{"compound": "C5 Ge1 Si5 Sn1", "space_group": "Pm", "system": "under biaxial strain of -1% in the (001) plane", "method": "PBE+D3(BJ)", "calculated energy band gap [eV]": 0.0}
{"compound": "beta-Sb2Te3", "space_group": "C2/m", "method": "PET-OMAD-S+D3(BJ) (machine-learned potential)", "atomic volume [A^3/atom]": 28, "lab value": "Sb2Te3 (R-3m): volume 31.24 Å³/atom (diffraction)"}